DFT results

| Crystal | Space group | Case | Functional | Remark | Average volume per atom [Å^3/atom] | experimental value |
|---|---|---|---|---|---|---|
| BaSrOSe | P4/mmm | at 6 GPa | MS2 | - | 25 | - |
| B1 AlN | - | -1.6% biaxial strain in the (111) plane | MEAM (force field) | - | 8 | unstrained AlN (P63mc): volume = 10.43 Å³/atom (diffraction) |
| ordered AuTa0.5Nb0.5S3 | #26 | - | PBE | - | 22 | - |
| EuZrC4 | C2/m | - | SevenNet-0 (machine-learned potential) | doubtful: it relaxed to a cell whose proportions differ from the given one's by over 8% | 14 | - |
| Fe3Se4 | #12 | +0.8% biaxial strain in the (010) plane | CHGNet 0.3.0 (machine-learned potential) | - | 17 | unstrained Fe3Se4 (C2/m): volume = 17.70 Å³/atom (diffraction) |
| hexagonal InGaO3 | #194 | - | LDA | - | 11 | volume = 11.42 Å³/atom (diffraction) |
| cubic NbN | - | - | PBEsol | - | 10 | volume = 10.52 Å³/atom (diffraction) |
| rocksalt YSe | #225 | at 1 GPa | vdW-DF-cx | - | 23 | YSe (Fm-3m) at ambient pressure: volume = 23.76 Å³/atom (diffraction) |